{"compound": "vacancy-ordered double perovskite SnRb2Cl6", "method": "DFT-PBEsol", "volume [Å³ per atom]": 28.5, "experiment": "volume 28.94 Å³/atom (diffraction)"}
{"compound": "tetragonal CdInIr2", "space_group": "P4/mmm", "method": "DFT-r2SCAN", "remark": "without LO-TO splitting", "highest zone-center phonon frequency [cm⁻¹]": 196}
{"compound": "trigonal RhCsSe2", "space_group": "P-3m1", "method": "PET-OMat-S (machine-learned potential)", "bulk modulus [GPa]": 50}
{"compound": "L12 AgPt3", "space_group": "Pm-3m", "system": "+1.6% axial strain in the [001] direction", "method": "LAK", "calculated band gap [eV]": 0.00}
{"compound": "Ca2C4N4Se3S", "space_group": "P1", "method": "DFT-r2SCAN", "remark": "doubtful: the cell and its end members may not have kept one structure", "energy of mixing from CaC2N2S2 and CaC2N2Se2 in the C2/c structure [meV/atom]": 1.712}
{"compound": "V4CrNi", "space_group": "P4/mmm", "method": "DFT (LDA)", "volume [Å³ per atom]": 11.9}
{"compound": "tetragonal ZnIr2V", "space_group": "P4/mmm", "method": "DFT-r2SCAN", "density [g/cm³]": 15.20, "mean distance to the nearest neighbour [Å]": 2.613, "lattice constant a [Å]": 2.826, "lattice constant c [Å]": 6.851, "mean distance from the Ir site to its 14 nearest neighbours [Å]": 2.801}
{"compound": "InSnAs", "space_group": "F-43m", "method": "MS2", "formation energy [eV per atom]": 0.22}